DFT results

## CdTe (1 1 0), 6.9 Å thick layer
revPBE+D3 results
calculated band gap: 1.69 eV
measured: bulk CdTe (zinc blende, F-43m): band gap 1.5 eV

## rutile-type CaBr2 [P42/mnm], (001) surface, 6.6 Å film
SCAN results
remark: doubtful: it includes the strain energy of another functional's geometry
surface energy: 0.42 J/m²

## CoNiGeSi [P4mm], (110) surface, 6.6 Å film
DFT-PBE results
vacuum work function: 4.66 eV

## Zr2TiN3 [Immm]
vdW-DF-cx results
remark: doubtful: it includes the strain energy of another functional's geometry
mixing energy relative to ZrN and TiN in the Fm-3m structure: 53.70 meV/atom

## ordered HgTe0.5Se0.5 [No. 115]
PET-OMat-S+D3(BJ) (machine-learned potential) results
V/N: 32.3 Å^3/atom

## Na3Cl2Br [No. 187]
DFT-PBE results
CBM effective mass: 0.39 m0

## WC-type MoN [No. 187]
DFT-r2SCAN results
V/N: 10.1 Å^3/atom
measured: MoN (P63mc): volume 10.01 Å³/atom (diffraction)

## Bi2InSbTe6 [No. 6]
MACE-MPA-0+D3(BJ) (machine-learned potential) results
lowest ω_opt(Γ) (< 0 if imaginary): 39.69 cm⁻¹

## SnCSi22 [P1]
GFN1-xTB (tight binding) results
longitudinal wave velocity of the polycrystalline aggregate: 7.920 km s⁻¹
S-wave velocity of the polycrystalline material: 4.409 km s⁻¹
Debye temperature Θ_D from the average sound velocity: 528.9 K

## W2MoS6 [No. 8]
PET-MAD-S 1.6+D3(BJ) (machine-learned potential) results
V/N: 17.8 Å^3/atom

## Zr2CN (10-10) [No. 166], 4.7 Å thick layer
DFT-PBE results
mean nearest-neighbor separation: 2.117 Å
slab thickness between the outermost nuclei: 4.719 Å
smallest interatomic separation: 2.013 Å

## LaY3Al4O12 [Im-3m]
DFT-PBE results
orientationally averaged effective hole mass (harmonic average): 0.810 m0
highest phonon frequency at q = 0 for the cell used in the calculation: 779.8 cm⁻¹

## SnPtSe4 [No. 164], Fe on the Sn site, 1 out of 4
rev-vdW-DF2 results
remark: doubtful
substitution energy E_sub: 0.08 eV

## GaAlB2N4 (0 1 0) [No. 8], 7.1 Å thick layer
DFT-PBE results
electron affinity (EA): 3.14 eV

## C54 TiGe2 (0 0 1), 13.2 Å thick layer
DFT-PBEsol results
average DOS within approximately ±0.2 eV of the Fermi level: 0.726 states/eV per atom

## GaAl2P2N [Imm2], (100) surface, 7.2 Å film
PBE0@PBE results
calculated E_g^dir: 2.240 eV

## Ti5SiN8 [No. 82], neutral Si-on-Ti antisite (site 1 of 2), 28-atom supercell, referenced to the pure elements
DFT-PBE results
ΔE_f: 0.74 eV

## GaAl4P5 [I-4], (100) surface, 17.4 Å film
DFT-r2SCAN results
remark: doubtful: it includes the strain energy of another functional's geometry
surface energy: 1.68 J/m²

## ScAlAs2 (11-20) [No. 166], 7.6 Å thick layer
DFT-PBEsol results
remark: doubtful: the gap is so narrow that the bands may be crossed or inverted
calculated E_g^dir: 0.236 eV

## 2H-SnS2 [No. 164], atomically thin sheet, 2-layer slab
PBE+D3(BJ) results
calculated band gap: 1.51 eV
measured: SnS2 (P-3m1): band gap 2.27 eV (monolayer)

## PdTe2 (10-10) [No. 164], 10.6 Å thick layer
WC results
remark: doubtful
average DOS within approximately ±0.2 eV of the Fermi level: 0.333 states/eV per atom

## chalcopyrite ZnSnP2 (1 1 0), 6.0 Å thick layer
DFT-PBE results
ionisation energy: 5.14 eV
measured: ZnSnP2 (I-42d): ionisation energy 5.2 eV

## Pt3PdSi2 [No. 21], Au on the Pd site, 1 out of 4
DFT-PBE results
cell parameter a: 5.604 Å
b-axis length: 6.084 Å
cell parameter along the c axis: 5.603 Å
mean distance between the dopant and its 10 nearest neighbours: 2.756 Å
ΔV/V (per-atom volumes): 1.049 %

## Ir, substitutional Zn atom, 1 out of 27
DFT-PBE results
average DOS within approximately ±0.4 eV of the Fermi level: 1.004 states/eV per atom